Simulation summary

hexagonal niobium diboride was studied in PET-OMAD-S (machine-learned potential), where its average volume per atom equals 9.1 Å³ per atom.

Within HSE, HfNiGe (space group F-43m, No. 216) (on the lattice of HfNiSn) is found to have a net magnetic moment μ of 0.00 μB/atom.

In the lab, unstrained ZnO (P63mc) shows a volume of 11.90 Å³/atom (293 K, diffraction). Within PET-OMAD-S (machine-learned potential), ZnO (space group F-43m) (+4.5% biaxial strain in the (111) plane) is found to have an average volume per atom of 12.4 Å³ per atom.

CaNiF3 (space group Pm-3m, No. 221) was studied in GGA-PBE, where its mean density of states in a window of roughly ±0.2 eV centred on EF equals 0.434 states/eV per atom, its spin polarization ratio near the Fermi energy equals -80.43 % and its highest spin moment of any atom equals 1.176 μ_B.

Measurements on ScAs (Fm-3m) find a volume of 20.39 Å³/atom (diffraction). rock-salt ScAs (space group Fm-3m) was studied in r²SCAN, where its average volume per atom equals 20.5 Å³ per atom.

Within vdW-DF2, RhAl3 (space group P-6m2) is found to have a mean density of states in a window of roughly ±0.2 eV centred on EF of 0.541 states/eV per atom, a C11 of 101.5 GPa, a C12 of 58.11 GPa, a C13 of 47.10 GPa, a C33 of 185.0 GPa and a C44 of -2.23 GPa.

Within HSE, antimony monoiodide (SbI) (space group P6_3/mmc, No. 194) is found to have a computed energy band gap of 0.00 eV.

Within GGA-PBE, hcp rhenium (+2.4% biaxial strain in the (0001) plane) is found to have a lowest ω_opt(Γ) (< 0 if imaginary) of 101.8 cm^-1.

Within SevenNet-l3i5 (machine-learned potential), GaBP2 (space group P3m1) (-2% biaxial strain in the (0001) plane) is found to have a total energy per atom referenced to zero strain of 6.816 meV/atom and a mean biaxial stress (tension positive) of -3.468 GPa.

In experiments on CdTe (F-43m), the band gap is 1.56 eV (bulk). zinc-blende CdTe (space group F-43m) was studied in DFT-LDA, where its computed energy band gap equals 0.60 eV.

Experimentally, Al (Fm-3m) has a volume of 16.60 Å³/atom (diffraction). Al (space group Fm-3m) was studied in vdW-DF, where its average volume per atom equals 17.1 Å³ per atom.

Within r²SCAN, WNbMo2 (space group Fm-3m) is found to have a lowest ω_opt(Γ) (< 0 if imaginary) of 186.4 cm^-1 and a 300 K electron mean free path of 16.21 nm.

In experiments on Ge (Fd-3m) at ambient pressure, the volume is 22.64 Å³/atom (298 K, diffraction). Within r²SCAN, hexagonal-diamond Ge (space group P63/mmc) (at 1.5 GPa) is found to have an average volume per atom of 22.4 Å³ per atom.

B3 beryllium monosulfide (+2.4% uniaxial strain along [111], other dimensions held) was studied in DFT-LDA, where its electron band mass equals 0.36 m_0.

Au5Sn (space group R32, No. 155) (+2.4% uniaxial strain along [0001], other dimensions held) was studied in GGA-PBEsol, where its mean nearest-neighbor separation equals 2.902 Å, its d_min(Sn–first shell) equals 2.927 Å and its distance from Sn to its farthest first-shell neighbor equals 3.000 Å.

ordered Mg0.5Cd0.5S (space group P-4m2, No. 115) (+2% biaxial strain in the (001) plane) was studied in PET-OMAD-S (machine-learned potential), where its total energy per atom referenced to zero strain equals 2.553 meV/atom and its mean biaxial stress (tension positive) equals 0.851 GPa.

Within HSE06@PBE, lithium metaphosphate (LiPO3) (space group R-3c, No. 167) is found to have a computed smallest valence-to-conduction band gap at the same k-point of 6.251 eV.

Experimentally, unstrained Hf (P63/mmc) has an electron–phonon coupling constant of 0.34 (by McMillan's formula). alpha-hafnium metal (+1.5% shear strain between [0001] and [11-20]) was studied in GGA-PBEsol, where its lowest ω_opt(Γ) (< 0 if imaginary) equals 77.54 cm^-1, its EPC constant λ equals 0.414 and its 300 K electron mean free path equals 4.911 nm.

Within GFN1-xTB (tight binding), ordered Sn0.25Si0.75 (space group P-4m2, No. 115) (-1.6% uniaxial strain along [100]) is found to have a total energy per atom referenced to zero strain of 1.633 meV/atom and a uniaxial stress (tension positive) of -1.453 GPa.

TiRuPtSi2 (space group I-4m2) was studied in GGA-PBEsol, where its in-plane ρλ product equals 15.25 10⁻¹⁶ Ω m², its ρλ along the c-axis equals 8.845 10⁻¹⁶ Ω m², its Poisson's ratio νH in the Hill approximation equals 0.343, its polycrystalline longitudinal sound velocity equals 5.741 km/s, its isotropic aggregate VS equals 2.804 km/s and its Debye temperature (elastic) equals 380.9 K.

Experimentally, Ca2N (R-3m) has a volume of 24.02 Å³/atom (298 K, diffraction). Within MACE-MPA-0 (machine-learned potential), calcium subnitride (Ca2N) (space group R-3m, No. 166) is found to have an average volume per atom of 23.5 Å³ per atom.

Within PET-OMat-S (machine-learned potential), ordered Sc0.5Al0.5N (space group P3m1, No. 156) is found to have an average volume per atom of 12.6 Å³ per atom.

NbMoGe4 (space group P4/mmm, No. 123) was studied in PET-OMat-S (machine-learned potential), where its formation enthalpy equals -0.20 eV atom⁻¹.

When unstrained SnS2 (P-3m1) is measured, the highest zone-centre phonon is 339 cm⁻¹ (single crystal, room-temperature far-infrared reflectivity). Within DFT-LDA, 2H-stannic sulfide (space group P-3m1, No. 164) (+0.5% biaxial strain in the (0001) plane) (remark: without LO-TO splitting) is found to have a top zone-centre optical mode of 333 cm^-1.

Experimentally, LaGa2 (P6/mmm) has a formation enthalpy of -208 kJ/mol (give or take 0.025, by direct synthesis calorimetry). Within r²SCAN, LaGa2 (space group P6/mmm, No. 191) is found to have a formation enthalpy of -0.82 eV atom⁻¹.

Within GGA-PBEsol, La2O2Se (space group P-3m1) (+0.75% uniaxial strain along [0001]) (remark: doubtful) is found to have an electron band mass of 0.86 m_0.

As measured, ReO3 (Pm-3m) at ambient pressure has a band gap of 0 eV (metallic, no gap). cubic rhenium(VI) oxide (at 20 GPa) was studied in revPBE, where its computed energy band gap equals 0.00 eV.

InAl2N3 (space group P-3m1, No. 164) was studied in GW (G₀W₀@PBE), where its computed smallest valence-to-conduction band gap at the same k-point equals 4.114 eV.

As measured, InP (F-43m) has a band gap of 1.42 eV. Within RPBE, zinc-blende indium monophosphide (space group F-43m, No. 216) is found to have a computed energy band gap of 0.41 eV.

lithium calcium germanate (Li2CaGeO4) (space group I-42m, No. 121) (+4.5% biaxial strain in the (001) plane, other dimensions held) was studied in GGA-PBEsol, where its mean nearest-neighbor separation equals 1.941 Å, its d_min(O–first shell) equals 1.790 Å and its distance from O to its farthest first-shell neighbor equals 2.039 Å.

Measurements on RbI (Pm-3m) find a bulk modulus of 13.7 GPa (extrapolated to zero pressure, where this structure is unstable, at 300 K, by x-ray diffraction under compression, on a polycrystal). Within PET-OMAD-S (machine-learned potential), CsCl-type rubidium iodide (space group Pm-3m, No. 221) is found to have a bulk modulus of 13 GPa.

Measurements on ZnS (F-43m) find a volume of 19.09 Å³/atom (diffraction). zinc-blende ZnS (space group F-43m, No. 216) was studied in GGA-PBE, where its average volume per atom equals 20.2 Å³ per atom.